First-principles data

We ran LDA on Al2PAs in P3m1 and found that its calculated bandgap energy is 1.54 eV.

We ran PET-MAD-S 1.6 (machine-learned potential) on Cd2Zn3Al in R-3m and found that its elastic tensor component C44 is 7.30 GPa, its isotropic Poisson ratio (VRH) is 0.416, its longitudinal sound speed in the polycrystalline material is 3.494 km/s, its transverse elastic wave velocity in the polycrystal is 1.325 km/s and its θ_D from elastic constants is 173.6 K.

We ran PBEsol+U on hexagonal GdNiAs (gadolinium nickel arsenide) in P63/mmc (at the lattice parameters of LaNiAs) and found that its calculated bandgap energy is 0.00 eV.

When monoclinic YMg2Si2 (yttrium magnesium silicide) in C2/m is calculated with r²SCAN, the bulk resistivity at room temperature is 19.4 μΩ·cm.

When hexagonal Hf4SiC2P in P-6m2 is calculated with HISS+SOC, the DOS within ~0.2 eV of E_F is 0.248 states/eV per atom.

When VTl2F4 in I4/mmm (+1.6% biaxial strain in the (001) plane) is calculated with PET-OMat-S (machine-learned potential), the V/N is 18.6 Å³ per atom.

We ran r²SCAN on TiB in I41/amd and found that its ρ is 4.614 g cm⁻³, its average nearest-neighbour interatomic distance is 2.100 Å, its lattice parameter along the a axis is 3.148 Å, its c-axis lattice parameter is 17.04 Å and its average distance from the Ti site to its 7 nearest neighbors is 2.370 Å. In experiments on TiB (Pnma), the density is 4.56 g/cm³.

We ran TPSS on hexagonal Ba2NI in P63/mmc (under 0.5 GPa) and found that its calculated bandgap energy is 1.23 eV.

When orthorhombic Sc-Mg-Al compound ScMgAl in Imma is calculated with GGA-PBEsol, the bulk resistivity at room temperature is 25.4 μΩ·cm.

When tetragonal ordered W0.5Mo0.5Ru in P4/mmm is calculated with r²SCAN, the DOS within ~0.2 eV of E_F is 0.984 states/eV per atom, the mean Fermi speed is 5.386 10⁵ m/s, the Drude ħω_p (rms average over x, y and z) is 8.696 eV, the ab-plane unscreened plasma frequency is 9.152 eV, the Drude ħω_p (c-axis component) is 7.703 eV and the ρ × λ (directional average) is 4.565 10⁻¹⁶ Ω m².

We ran vdW-DF2 on orthorhombic Pt-Ir compound PtIr in Pmmn and found that its DOS within ~0.2 eV of E_F is 1.153 states/eV per atom, its mean Fermi speed is 3.918 10⁵ m/s, its Drude ħω_p (rms average over x, y and z) is 6.827 eV and its ρ × λ (directional average) is 5.599 10⁻¹⁶ Ω m².

We ran HSE on MnCo2Pt in P4/mmm and found that its DOS within ~0.2 eV of E_F is 0.288 states/eV per atom, its spin polarization P close to the Fermi level is -46.64 % and its maximum local spin moment is 4.159 μB.

We ran r²SCAN on tetragonal ordered Mg0.4Zn0.6Te in I-4m2 and found that its min. optical phonon freq. at Γ (imag. as negative) is 35.05 cm^-1, its average high-frequency dielectric constant is 6.544, its n_∞ (orientational average) is 2.558 and its signed birefringence (n_ε − n_ω) is -0.037.

We ran r²SCAN on SrCuPtSn2 in I-4m2 and found that its formation enthalpy is -0.55 eV per atom.

We ran GW (G0W0@PBEsol) on w-BN in P63mc (-4.5% uniaxial deformation along [11-20]) and found that its calculated minimum vertical band gap is 9.754 eV. As measured, BN (hexagonal (layered), P63/mmc) has a smallest direct gap of 6.42 eV (film, 300 K, photocurrent excitation spectroscopy).

We ran r²SCAN+rVV10 on trigonal CsNaMoCl6 (cesium sodium molybdenum chloride) in P312 (+1.2% equibiaxial strain in (0001)) and found that its magnetic moment is 0.22 μB per atom.

We ran GGA-PBEsol on rhombohedral Al3In2As2Sb3 in R3m and found that its min. optical phonon freq. at Γ (imag. as negative) is 29.89 cm^-1.

When tetragonal KHCl2 in I4/mcm (at the lattice parameters of KHBr2) is calculated with HISS, the calculated bandgap energy is 7.00 eV.

We ran r²SCAN on cubic KPN2 in Fd-3m and found that its bulk modulus is 187 GPa.

We ran HSE on hexagonal Ba-Cu-In compound BaCuIn in P-6m2 and found that its V/N is 30.5 Å³ per atom.

We ran PET-OMat-S+D3(BJ) (machine-learned potential) on tetragonal ZrSiO4 in I41/amd (+2% biaxial strain in (110), no Poisson relaxation) and found that its strain energy E_s is 13.40 meV atom⁻¹ and its average in-plane normal stress (+ tensile, − compressive) is 9.337 GPa.

When rhombohedral ZnY2GeO6 in R-3 is calculated with r²SCAN, the formation enthalpy is -2.79 eV per atom.

We ran r²SCAN on tetragonal Fe2P (iron phosphide) in I4/mcm and found that its DOS within ~0.2 eV of E_F is 0.922 states/eV per atom, its spin polarization P close to the Fermi level is -55.68 % and its maximum local spin moment is 2.251 μB. When Fe2P (P-62m) is measured, the ordered moment is 2.2 μB (for Fe, the largest, at the site with five P neighbours, by neutron diffraction).

When monoclinic Te2As2Se in C2/m is calculated with evGW0@PBEsol, the calculated bandgap energy is 0.74 eV. As measured, Te2As2Se (amorphous) has an optical gap of 0.89 eV (optical absorption edge).